{"formula": "YTaO₄", "sg": "P2₁, monoclinic", "case": "+2.4% (001) biaxial strain, out-of-plane dimension fixed", "xc": "HSE06@PBE", "calculated band-gap energy [eV]": 4.99, "expt.": "unstrained YTaO4 (phase not stated): optical gap = 5.0 eV (luminescence excitation spectrum)"}
{"formula": "PtO2", "case": "sheet, -1.6% biaxial strain in its plane", "xc": "HSE06@PBE", "E_vac − E_CBM [eV]": 4.65}
{"formula": "CoAg₂Cu₅", "sg": "P3m1, trigonal", "case": "uniaxial [11̄00] strain of -2.25%", "xc": "WC", "average volume per atom [Å³/atom]": 12.7}
{"formula": "Co3Rh", "sg": "R-3m", "xc": "PW91", "magnetic moment per atom [μ_B/atom]": 1.43}
{"formula": "ordered Si₁.₅Ge₀.₅C", "sg": "P3m1, trigonal", "xc": "GGA-PBEsol", "average volume per atom [Å³/atom]": 13.0}
{"formula": "Se", "sg": "P3₁21, trigonal", "case": "+1.5% strain along the [0001] axis, no transverse cell relaxation", "xc": "LDA", "remark": "doubtful: the gap is so narrow that the bands may be crossed or inverted", "calculated lowest direct bandgap [eV]": 0.076, "expt.": "unstrained Se (P3221): smallest direct gap = 1.95 eV (at an unstated temperature)"}
{"formula": "Sn₂CGe", "sg": "P3m1, trigonal", "xc": "r²SCAN", "density of states N(E) averaged over approximately EF ± 0.2 eV [states/eV per atom]": 0.337}
{"formula": "BaPbPI", "sg": "Pmm2, orthorhombic", "xc": "PBE0", "calculated band-gap energy [eV]": 1.26}
{"formula": "CaMn₂Al₂O₇", "sg": "C2/c, monoclinic", "xc": "PBE+U", "lattice parameter along the a axis [angstrom]": 13.41, "b lattice parameter [angstrom]": 8.944, "c-axis lattice parameter [angstrom]": 5.688, "lattice angle β of the conventional cell [degrees]": 103.2}
{"formula": "zincblende BN", "xc": "PET-OMat-S+D3(BJ) (machine-learned potential)", "average volume per atom [Å³/atom]": 5.9, "expt.": "volume = 5.91 Å³/atom (diffraction)"}
{"formula": "In₃Al₃AsSb₅", "sg": "Pmm2, orthorhombic", "xc": "GGA-PBEsol", "hole effective mass mh* harmonically averaged over directions [m₀]": 0.076}
{"formula": "Zn2SnSiO6", "sg": "R3", "xc": "r2SCAN+D3(BJ)", "remark": "doubtful", "hole effective mass mh* harmonically averaged over directions [m₀]": 2.141}
{"formula": "VNbCN", "sg": "P3m1, trigonal", "xc": "PET-OMat-S (machine-learned potential)", "remark": "without LO-TO splitting", "highest-frequency Γ mode without LO–TO splitting [cm^-1]": 694}
{"formula": "beta-InSe", "case": "+0.8% equibiaxial strain in (0001)", "xc": "GW (G0W0@PBE)", "calculated band-gap energy [eV]": 0.76, "expt.": "unstrained InSe (P63/mmc): band gap = 1.28 eV"}
{"formula": "Y₃Sc₂InN₆", "sg": "P3m1, trigonal", "case": "-0.5% equibiaxial strain in (0001)", "xc": "GGA-PBE", "hole effective mass mh* harmonically averaged over directions [m₀]": 0.436, "ΔE vs. the undeformed cell [meV atom⁻¹]": 0.882, "average in-plane stress (tensile positive) [GPa]": -1.962}
{"formula": "Na2NiO2", "sg": "I4/mmm", "xc": "MACE-MPA-0 (machine-learned potential)", "remark": "not the ground state", "lowest q = 0 optical phonon frequency ν_opt (minus sign if imaginary) [cm^-1]": 131.6}
{"formula": "ZrNb₃Si₄", "sg": "Pm, monoclinic", "xc": "optB86b-vdW", "remark": "doubtful: it includes the strain energy of another functional's geometry", "heat of formation [eV/atom]": -0.63}
{"formula": "Ta₃WC₄", "sg": "C2/m, monoclinic", "case": "-3% equibiaxial strain in (001)", "xc": "GGA-PBE", "density of states N(E) averaged over approximately EF ± 0.2 eV [states/eV per atom]": 0.289, "ΔE vs. the undeformed cell [meV atom⁻¹]": 48.75, "average in-plane stress (tensile positive) [GPa]": -23.93}
{"formula": "ScMn₆GaGe₅", "sg": "P6̄m2, hexagonal", "xc": "GGA-PBE", "maximum site-projected spin moment [μ_B]": 2.030}
{"formula": "3R-MoSe₂", "sg": "R3m, rhombohedral", "xc": "rev-vdW-DF2", "lattice parameter along the a axis [angstrom]": 3.307, "c-axis lattice parameter [angstrom]": 19.46, "calculated density [g cm⁻³]": 6.864, "average nearest-neighbour interatomic distance [angstrom]": 2.540, "minimum distance from Se to its nearest neighbors [angstrom]": 2.539, "longest Se bond length in the first coordination shell [angstrom]": 2.540, "expt.": "a = 3.292, c = 19.392 Å (3-layer polytype, powder); MoSe2 (P63/mmc): density = 6.9 g/cm³"}
{"formula": "sphene (CaTiSiO₅)", "sg": "C2/c, monoclinic", "case": "+4.5% equibiaxial strain in (100)", "xc": "rigid-ion Morse (force field)", "ΔE vs. the undeformed cell [meV atom⁻¹]": 41.83, "average in-plane stress (tensile positive) [GPa]": 11.52}
{"formula": "Pt₃Ni₅Ge₂Si₂", "sg": "P3m1, trigonal", "xc": "GGA-PBEsol", "density of states N(E) averaged over approximately EF ± 0.4 eV [states/eV per atom]": 0.428}
{"formula": "Sr2ZrRuO6", "sg": "I4/m", "case": "-1.5% biaxial strain in the (001) plane", "xc": "r2SCAN+rVV10", "spin polarisation near the Fermi level [%]": -100, "maximum site-projected spin moment [μ_B]": 1.457}
{"formula": "InGa₆AlN₈", "sg": "Pm, monoclinic", "xc": "r²SCAN", "average volume per atom [Å³/atom]": 11.7}